{"compound": "geversite (PtSb2)", "method": "HSE06+D3", "formation energy per atom [eV atom⁻¹]": -0.65, "measured": "formation enthalpy -161 kJ/mol (at 298 K, by direct synthesis calorimetry)"}
{"compound": "orthorhombic NiTa2S5", "space_group": "Cmcm", "method": "PBE0", "formation energy per atom [eV atom⁻¹]": -1.07}
{"compound": "tetragonal Cr5B3", "space_group": "I4/mcm", "method": "PET-OMat (a learned potential that was trained on PBE), at its own relaxed structure and not DFT's", "formation energy per atom [eV atom⁻¹]": -0.45, "measured": "formation enthalpy -248.9 kJ/mol (tetragonal, 298 K)"}
{"compound": "BeI2", "space_group": "I41/acd", "method": "r2SCAN+rVV10", "formation energy per atom [eV atom⁻¹]": -0.65, "measured": "BeI2 (phase not stated): formation enthalpy -188.7 kJ/mol (298 K)"}
{"compound": "A15 AuZr3", "space_group": "Pm-3n", "method": "optB88-vdW", "formation energy per atom [eV atom⁻¹]": -0.38}
{"compound": "scheelite-type CaMoO4", "space_group": "I41/a", "method": "RPBE", "formation energy per atom [eV atom⁻¹]": -2.42, "measured": "formation enthalpy -372.3 kcal/mol (298 K)"}
{"compound": "Mn5Si3O12 garnet", "method": "BEEF-vdW", "formation energy per atom [eV atom⁻¹]": -2.10}
{"compound": "NaCl-type BaTe", "method": "vdW-DF3-opt2", "formation energy per atom [eV atom⁻¹]": -1.84, "measured": "formation enthalpy -64.4 kcal/mol, or -1.4 eV/atom (298 K)"}
{"compound": "orthorhombic Cr3B4", "space_group": "Immm", "method": "DFT-PBE", "formation energy per atom [eV atom⁻¹]": -0.46, "measured": "formation enthalpy -281.2 kJ/mol (orthorhombic, 298 K)"}
{"compound": "P-phase NbNaO3", "method": "r2SCAN+rVV10", "formation energy per atom [eV atom⁻¹]": -2.78, "measured": "formation enthalpy -1315.9 kJ/mol, or -2.7277 eV/atom (298 K)"}
{"compound": "6H-ZnBa3Sb2O9", "method": "r2SCAN0", "formation energy per atom [eV atom⁻¹]": -2.34}
{"compound": "orthorhombic HgBaS2", "space_group": "Pmc21", "method": "DFT-PBE", "formation energy per atom [eV atom⁻¹]": -1.20}
{"compound": "orthorhombic ZrCuRbSe3", "space_group": "Cmcm", "method": "RPBE", "formation energy per atom [eV atom⁻¹]": -1.08}
{"compound": "Co3Al2Si3O12", "space_group": "Ia-3d", "method": "MS2", "formation energy per atom [eV atom⁻¹]": -2.37}
{"compound": "monoclinic In2Li2SiS6", "space_group": "Cc", "method": "optB86b-vdW", "formation energy per atom [eV atom⁻¹]": -0.92}
{"compound": "orthorhombic LaScO3", "space_group": "Pnma", "method": "LAK", "formation energy per atom [eV atom⁻¹]": -3.83}
{"compound": "C15 Pt2La", "method": "r2SCAN+D3", "formation energy per atom [eV atom⁻¹]": -1.16}
{"compound": "orthorhombic CdSb", "space_group": "Pbca", "method": "DFT (LDA)", "formation energy per atom [eV atom⁻¹]": -0.01, "measured": "formation enthalpy -15.1 kJ/mol, or -0.0783 eV/atom (298 K)"}
{"compound": "monoclinic Ba2B6O13H4", "space_group": "P21", "method": "HSE06+D3", "formation energy per atom [eV atom⁻¹]": -2.42}
{"compound": "monoclinic Mo3Bi2O12", "space_group": "P21/c", "method": "revPBE+D3", "remark": "D3 may have made this false; it relaxed far from the starting structure", "formation energy per atom [eV atom⁻¹]": -1.73}
{"compound": "orthorhombic ThBa3Se7", "space_group": "Imm2", "method": "RPBE", "formation energy per atom [eV atom⁻¹]": -1.59}
{"compound": "cubic PdSc", "space_group": "Pm-3m", "method": "revTPSS", "formation energy per atom [eV atom⁻¹]": -0.86, "measured": "formation enthalpy -178.6 kJ/mol (powder, direct synthesis calorimetry)"}
{"compound": "Cs2ZnSn3Se8", "space_group": "P212121", "method": "revPBE+D3", "formation energy per atom [eV atom⁻¹]": -0.63}
{"compound": "orthorhombic ScSmO3", "space_group": "Pnma", "method": "vdW-DF-cx", "formation energy per atom [eV atom⁻¹]": -3.67}